Calculated properties

GGA-PBEsol predicts that MnCo5Ga2 in I4/mmm has an a-axis length of 4.003 angstrom, a lattice parameter c of 11.21 angstrom, a mass per unit volume of 9.042 g/cc, an average nearest-neighbour interatomic distance of 2.431 angstrom and a shortest nearest-neighbor distance of 2.419 angstrom.
r²SCAN gives the barium silver gold oxide Ba4AgAuO6 in Cmcm an a-axis length of 13.25 angstrom, a b of 5.809 angstrom and a lattice parameter c of 11.43 angstrom. As measured, it has a = 13.275, b = 5.782, c = 11.396 Å (diffraction, on the paper's own axes).
r²SCAN predicts that substitutional Ga on the Au site (Ga_{Au}) (11-fold site) in Au2Zn3Sn2 intermetallic in P63/mmc (1 in 12) has an a-axis length of 4.480 angstrom, a lattice parameter c of 15.97 angstrom, an average of the 11 shortest interatomic distances from the doping site of 2.803 angstrom and a ΔV/V (per-atom volumes) of 0.115 %.
r²SCAN gives Cu2Al3 intermetallic in P-3m1 an a-axis length of 4.101 angstrom and a lattice parameter c of 4.990 angstrom. Experiment gives Cu2Al3 (P-3m1) a = 4.106, c = 5.094 Å (powder).
r²SCAN gives Fe substituting for Pt in NiAs-type PtSn in P63/mmc (1 in 16) an a-axis length of 4.138 angstrom, a lattice parameter c of 5.458 angstrom, an average of the 8 shortest interatomic distances from the doping site of 2.715 angstrom and a ΔV/V (per-atom volumes) of -0.309 %.
r²SCAN gives the hafnium gallium nitride Hf2GaN in R-3m an a-axis length of 3.196 angstrom, a lattice parameter c of 20.74 angstrom, a mass per unit volume of 11.97 g/cc, an average nearest-neighbour interatomic distance of 2.393 angstrom and an average distance from Ga to its 12 nearest neighbors of 3.032 angstrom.
r2SCAN+D3(BJ) gives Bi substituting for Te (site 1 of 2) in TiTe2 in P63mc (1 in 16) an a-axis length of 3.769 angstrom, a lattice parameter c of 13.37 angstrom, an average of the 3 shortest interatomic distances from the doping site of 2.901 angstrom and a ΔV/V (per-atom volumes) of -0.267 %.
r²SCAN predicts that La2Pd4InAl intermetallic in P-3m1 has an a-axis length of 4.555 angstrom, a lattice parameter c of 9.556 angstrom, a mass per unit volume of 8.173 g/cc, an average nearest-neighbour interatomic distance of 2.786 angstrom and a shortest nearest-neighbor distance of 2.703 angstrom.